When AgLi2PS4 (space group I-42m, No. 121) (+2.25% shear deformation between [100] and [001]) is calculated with optB86b-vdW, the strain energy E_s is 0.511 meV atom⁻¹ and the σ_shear is 0.371 GPa.

When MnPb2 (space group I4/mcm, No. 140) (at the lattice parameters of MnSn2) is calculated with PET-OMat-S (machine-learned potential), the highest Γ-point phonon frequency of the simulation cell is 218.4 cm^-1.

We ran r2SCAN-L on TaWGeSi3 (space group P4mm, No. 99) (+1.6% (100) biaxial strain, out-of-plane dimension fixed) and found that its calculated electronic band gap is 0.00 eV.

We ran r2SCAN meta-GGA on CdGaSbSe (space group R3m) and found that its direction-averaged hole mass m_h (harmonic mean) is 0.100 m_e.

When SnGeSeTe (space group R3m) (at 1 GPa) is calculated with DD-r2SCANH, the calculated electronic band gap is 0.57 eV.

When CsRb3AuICl2 (space group Pm, No. 6) is calculated with r2SCAN+D3(BJ)-ATM (remark: without LO-TO splitting), the highest phonon wavenumber at q = 0 (without LO–TO splitting) is 132 cm^-1.

When Mg6TeS5 (space group Cm, No. 8) is calculated with DFT-LDA, the conduction-band effective mass is 0.23 m_e.

When Mg4PdSn (space group I422, No. 97) is calculated with HSE06 hybrid DFT, the volume is 21.3 Å^3/atom.

When Ag4InGaO8 (space group I-4) is calculated with DFT-LDA, the DOS near E_F (about ±0.4 eV) is 0.473 states/eV per atom.

We ran r2SCAN meta-GGA on Sc2Co3Ir3B4 (space group Cmmm, No. 65) and found that its DOS near E_F (about ±0.4 eV) is 0.455 states/eV per atom and its highest Γ-point phonon frequency of the simulation cell is 815.6 cm^-1.

We ran r2SCAN meta-GGA on SrHfP2O8 (space group P-3m1, No. 164) and found that its density is 4.529 g cm⁻³, its average distance from each atom to its closest neighbor is 1.671 angstrom, its lattice constant a is 5.229 angstrom, its lattice constant c is 7.061 angstrom and its mean bond length between the P site and its 4 nearest neighbours is 1.534 angstrom.

We ran DFT (PBEsol) on chalcopyrite zinc tin antimonide (-2% strain applied along the [110] axis) and found that its volume is 30.7 Å^3/atom.

We ran HSE06 hybrid DFT on Sc2NbPt6Ni3 (space group C2/m) and found that its calculated electronic band gap is 0.00 eV.

When MgIr2Sn2 (space group P-3m1, No. 164) is calculated with SOGGA11, the E_form is -0.46 eV per atom.

When Sc6Bi2SbS3 (space group C2/m, No. 12) is calculated with LDA (VWN), the DOS near E_F (about ±0.4 eV) is 0.521 states/eV per atom.

When La4Ti3O12 (space group R-3, No. 148) (+2.4% (11-20) biaxial strain, out-of-plane dimension fixed) is calculated with DFT (PBEsol), the strain energy E_s is 15.03 meV atom⁻¹ and the average in-plane normal stress (+ tensile, − compressive) is 7.788 GPa.

When strontium orthotitanate (Sr2TiO4) (space group Pbam, No. 55) (at the lattice parameters of Sr2HfO4) is calculated with r2SCAN meta-GGA, the average distance from each atom to its closest neighbor is 2.150 angstrom and the mean bond length between the Ti site and its 6 nearest neighbours is 2.069 angstrom.

We ran HSE06 hybrid DFT on scheelite zirconium germanate ((100) in-plane biaxial strain of +0.8%) and found that its volume is 10.5 Å^3/atom. Measurements on unstrained ZrGeO4 (I41/a) find a volume of 10.41 Å³/atom (diffraction).

We ran HSE06 hybrid DFT on hafnium diselenide (HfSe2) (space group P2_1/c, No. 14) (remark: doubtful: it includes the strain energy of another functional's geometry) and found that its E_form is -1.38 eV per atom.

We ran MACE-MPA-0+D3(BJ) (machine-learned potential) on C5N4 (space group R3c, No. 161) (P = 1.5 GPa) (remark: without LO-TO splitting) and found that its highest phonon wavenumber at q = 0 (without LO–TO splitting) is 2323 cm^-1.

When Na2MgCdAs2 (space group P-4m2, No. 115) is calculated with BEEF-vdW (remark: doubtful: the gap is so narrow that the bands may be inverted), the direction-averaged hole mass m_h (harmonic mean) is 0.102 m_e.

When CuAg8 (space group I4/mmm, No. 139) is calculated with MACE-MPA-0 (machine-learned potential), the E_form is 0.04 eV per atom.

We ran PBEsol on HSE06 bands with spin–orbit coupling on Ga3AlN4 (space group P3m1, No. 156) ((0001) in-plane biaxial strain of +1.2%) and found that its isotropically averaged electron mobility μ_e at room temperature is 1331 cm2/V·s, its electron mobility μ_n (avg. in strained plane, T = 300 K) is 1437 cm2/V·s, its mobility of electrons along the normal to the strained plane at room temperature is 1119 cm2/V·s, its p-type carrier mobility at room temperature (orientational average) is 39.96 cm2/V·s, its hole mobility at room temperature averaged over directions in the strained plane is 42.66 cm2/V·s and its hole drift mobility perpendicular to the plane of strain (T = 300 K) is 34.56 cm2/V·s. In experiments on Al0.25Ga0.75N (alloy, amorphous), the electron mobility is 63.1 cm²/(V s) (film, 4.6e+10 carriers per cm³, Hall mobility, undoped, pulsed laser deposited).

When Ca5VO6 (space group C2/m, No. 12) (-2% strain applied along the [010] axis) is calculated with HSE06 hybrid DFT (remark: not the ground state), the largest V–ligand distance in the first coordination shell is 2.281 angstrom and the mean lateral strain ε_lat is 0.459 %.